Formula  Space group  System  Method  Remark  Result  experiment
Co2Sr2O5  Cmmm  -  r2SCAN+U  -  density 5.46 g/cm³  -
VOF  P41212  -  r2SCAN+rVV10  -  energy of formation -3.0 eV/atom  -
Ba4As2Te  Fd-3m  -  DFT-HSE06  -  calculated least direct gap 1.88 eV  -
CdKP7  R3  -  DFT-HSE06  -  calculated least direct gap 2.27 eV  -
Rb2MoO6Se  Pnma  -  r2SCAN+U  -  calculated band gap 3.5 eV  -
Cs6Ni2O7  P-1  -  DFT-HSE06  -  band gap by HSE06 1.66 eV  -
EuBa2SbO6  R-3  -  the Hubbard-I limit (on PBEsol, with multiplets scaled to measurement)  -  charge-transfer energy from the filled bands to the 4f shell 3.28 eV; valence of the lanthanide in the Hubbard-I limit 3  -
Tl2PbF4  P4/nmm  -  r2SCAN+rVV10  -  volume 18 Å³/atom  -
Zn2EuP2  P-3m1  -  r2SCAN+rVV10  -  net moment 1.4 μB/atom  saturation moment per atom = 1.4 μB (trigonal anti-La2O3 (CaAl2Si2) type, single crystal, in a saturating field, magnetisation versus field)
silver diphosphide  P21/c  -  DFT-HSE06  -  net moment 0.0 μB/atom  -
RbFe2F7  P-62m  -  r2SCAN with spin-orbit coupling in second variation  -  orbital moment of the most magnetic atom in r2SCAN 0.009 μB  -
B2 cesium bromide  -  -  r2SCAN0  -  volume 40 Å³/atom  -
Na2ZnSiSe4  C2  -  DFT-r2SCAN  -  volume 25 Å³/atom  -
CoLuSi2  Cmcm  -  DFT-r2SCAN  -  volume 15 Å³/atom  -
PtMg2Ca  Pnma  -  DFT-r2SCAN  -  calculated band gap 0.0 eV  -
indium oxyiodide  Pmmn  -  r2SCAN+rVV10  -  net moment 0.0 μB/atom  -
NiKO2  P212121  -  r2SCAN+U  -  energy above competing phases 49 meV/atom  -
IrLaI  P-3m1  -  HSE06+D3  -  volume 30 Å³/atom  -
Bi4B4O3F6  R32  no spin  r2SCAN+rVV10  -  volume 18 Å³/atom  -
lithium thioantimonate  P-42m  -  DFT-r2SCAN  -  energy of formation -0.8 eV/atom  -
B2 YAu  Pm-3m  -  DFT-PBE  -  volume 23 Å³/atom  volume = 22.54 Å³/atom (diffraction)
Cs3V2O5F5  P-1  start: HSE06  derived from G0W0@HSE06  -  widening of HSE06's gap by G0W0 2.08 eV  -
Pb2CsI4Cl  I4/mcm  -  r2SCAN+rVV10  -  energy of formation -1.1 eV/atom  -
Ruddlesden–Popper potassium tetrafluoronickelate(II)  -  -  DFT-PBE  -  net moment 0.0 μB/atom  -
CrTi2O5  C2/c  -  DFT-r2SCAN  -  largest atomic moment 2.34 μB; magnetisation 0.28 T; size of the spin polarisation at Fermi level 100 %  -
HoIn  Pm-3m  -  DFT-r2SCAN  4f moments left out  net moment 0.0 μB/atom  -
LiH7S4O16  P-1  -  evGW0 from r2SCAN  -  least direct gap by evGW0 10.68 eV  -
Rb2TcOBr4  P4/mmm  -  r2SCAN+rVV10  -  density 4.20 g/cm³; energy above competing phases 100 meV/atom; cohesive energy 3.59 eV/atom  -
Er3Mo2B10  P2/m  -  DFT-PBE  -  shear modulus 174 GPa; Young's modulus 407 GPa  -
CsSrCl3  Pnma  -  DFT-r2SCAN  -  density 3.05 g/cm³; energy above competing phases -17 meV/atom; cohesive energy 3.91 eV/atom  -
nickel trialuminide  Cmcm  -  DFT-r2SCAN  -  shear modulus 53 GPa; Young's modulus 139 GPa  NiAl3 (Pnma): Young's modulus = 143 GPa
vulcanite (copper monotelluride)  Pmmn  -  DFT-PBEsol  -  volume 22 Å³/atom  volume = 21.37 Å³/atom (diffraction)